Simulation summary

According to GGA-PBEsol, Ba$_{2}$SrZr$_{2}$TiO$_{9}$ in P$\bar{3}$m1 has a cell volume per atom of 13.7 Å³/atom.

At the GFN1-xTB (tight binding) level, Mo3WSe8 in Pm (remark: doubtful: it relaxed to a cell whose proportions differ from the given one's by over 8%) shows a cell volume per atom of 19.6 Å³/atom.

At the GGA-PBEsol level, IrCu$_{5}$ in Cmmm shows a cell volume per atom of 11.9 Å³/atom.

In the lab, unstrained NbIr (P4/mmm) shows a volume of 15.66 Å³/atom (diffraction). According to PET-OMAD-S (machine-learned potential), L10 NbIr (uniaxial strain ∥ [001]: -2%) has a cell volume per atom of 15.5 Å³/atom.

At the r²SCAN level, Cu3AuPd6 in C2 shows a cell volume per atom of 14.3 Å³/atom.

At the EAM (force field) level, Zr$_{2}$PdCu in P4/mmm (uniaxial strain ∥ [110]: +2%) (remark: doubtful: it relaxed to a cell whose proportions differ from the given one's by over 8%) shows a cell volume per atom of 18.1 Å³/atom.

At the r2SCAN+rVV10 level, RaSrCaFeSe$_{6}$ in F$\bar{4}$3m shows a cell volume per atom of 27.3 Å³/atom.

According to BEEF-vdW, In$_{2}$CN$_{2}$O$_{2}$ in P6$_{3}$/mmc has a cell volume per atom of 13.1 Å³/atom.

At the GGA-PBEsol level, Ba$_{2}$SrY$_{3}$Ag$_{3}$Ga$_{3}$ in Imm2 shows a cell volume per atom of 26.2 Å³/atom.

At the SevenNet-0 (machine-learned potential) level, La$_{2}$NiCuGe$_{4}$ in Amm2 shows a cell volume per atom of 20.0 Å³/atom.

At the TM level, Heusler NbCo$_{2}$Al in Fm$\bar{3}$m shows a cell volume per atom of 12.9 Å³/atom.

At the HSE level, Ta$_{6}$V$_{2}$Pd in Immm (uniaxial strain ∥ [010]: +1%) shows a cell volume per atom of 16.7 Å³/atom.